Calculated properties

- Sc6NiTe2 [P-62m, no. 189], [11-20] axis strained by -2.4%, remaining dimensions unchanged: LDA near-Fermi-level density of states (DOS, window half-width ≈ 0.2 eV) 1.173 states/eV per atom, E(ε) − E(0) 3.792 meV/atom, uniaxial stress (+ tensile, − compressive) -3.336 GPa
- wurtzite CdS [P63mc], started as wurtzite: PBEsol energy difference ΔE with respect to the P63mc phase -0.91 meV/atom
- La2Co3 [Cmce, no. 64], uniaxial strain ∥ [001]: +2.4%: optB88-vdW net spin moment 0.33 μB/atom
- ordered Ge0.5Si0.5O2 [P21, no. 4], biaxially strained by +1.5% in the (001) plane, cell otherwise fixed: PBE CBM effective mass 0.58 mₑ
- Na2ScBiSb [P4/nmm, no. 129], +2.4% isotropic strain within the (001) plane: WC computed VBM–CBM gap 0.00 eV
- VNb2TaO8 [P2/m, no. 10], -1.5% isotropic strain within the (100) plane: MACE-MPA-0 (machine-learned potential) E(ε) − E(0) 3.084 meV/atom, average in-plane stress (tensile positive) -2.690 GPa
- Au2PbP2 [Cmcm], +1.5% biaxial strain in the (010) plane: PBE near-Fermi-level density of states (DOS, window half-width ≈ 0.2 eV) 0.353 states/eV per atom, E(ε) − E(0) 4.958 meV/atom, average in-plane stress (tensile positive) 2.313 GPa
- SnGeSi4 [P3m1], -1.5% uniaxial strain along [1-100]: LDA computed VBM–CBM gap 0.00 eV
- ordered Mg0.2Zn0.8S [R3m, no. 160]: r2SCAN (remark: doubtful: it includes the strain energy of another functional's geometry) formation energy from the elements -1.11 eV atom⁻¹
- CoPtNi2 [Cmmm, no. 65]: WC computed VBM–CBM gap 0.00 eV
- CaCl2-type CaBr2 [Pnnm], +2.4% biaxial strain in the (100) plane, other dimensions held: vdW-DF-cx CBM effective mass 0.83 mₑ
- β-GaSe [P63/mmc, no. 194]: vdW-DF-C09 computed VBM–CBM gap 0.77 eV; vs observed: band gap 2.09 eV (hexagonal)
- Ga5AlSb6 [P3m1, no. 156]: r2SCAN+rVV10 hole effective mass m_h* harmonically averaged over directions 0.096 mₑ
- YSc4N5 [C2/m]: r2SCAN (remark: doubtful) CBM effective mass 0.23 mₑ
- SrAl2TiO6 [Imm2, no. 44], -2% isotropic strain within the (010) plane: PBE cell volume per atom 10.3 Å³ per atom
- Ba2TiRuO6 [P4/mmm, no. 123], pressurized to 4 GPa: PBE (remark: doubtful) maximum local spin moment 0.441 μ_B
- θ-TaN [P-6m2], +1% biaxial strain in the (0001) plane: CHGNet 0.3.0 (machine-learned potential) cell volume per atom 11.0 Å³ per atom; vs observed: unstrained TaN (P-6m2): volume 10.78 Å³/atom (diffraction)
- K2AgCoF6 [Fm-3m]: LDA (remark: doubtful: it includes the strain energy of another functional's geometry) formation energy from the elements -2.28 eV atom⁻¹
- Fe2Mn [I4/mmm, no. 139], uniaxial strain ∥ [110]: -4.5%: LAK (remark: doubtful) cell volume per atom 14.0 Å³ per atom
- InScN2 [P3m1], P3m1 order with 50% unlike pairs: PBE (remark: doubtful: it includes the strain energy of another functional's geometry) relative energy vs. the P3m1 ordering with 25% heteroatomic pairs 11.50 meV/atom
- Fe2Co3Ag3 [P4mm, no. 99], uniaxial strain ∥ [001]: +1.5%: PBEsol (remark: doubtful) spin polarisation in the vicinity of the Fermi level -51.65 %
- LaOH [Fddd, no. 70], pressurized to 3 GPa: optB88-vdW cell volume per atom 17.0 Å³ per atom
- ordered Cd0.25Hg0.5Zn0.25Te [Pmm2, no. 25], uniaxial strain ∥ [001]: +1.2%: r2SCAN maximum first-shell bond length around mercury 2.843 angstrom, mean strain normal to the load axis -0.487 %
- ordered Ge0.5Si2.5N4 [Pm, no. 6], uniaxial strain ∥ [100]: +1.6%: PBEsol computed VBM–CBM gap 3.86 eV